DFT results

At the DFT-PBEsol level, Zn3InGaO6 (R3m) (+2.4% biaxial strain in the (0001) plane) (remark: doubtful: the differences between the cells may be largely numerical noise or rounding) shows an effective mass of electrons of 0.17 m_e. Experimentally, unstrained Zn3InGaO6 (R-3m) has an electron mass of 0.2 m_e (Seebeck coefficient against carrier density).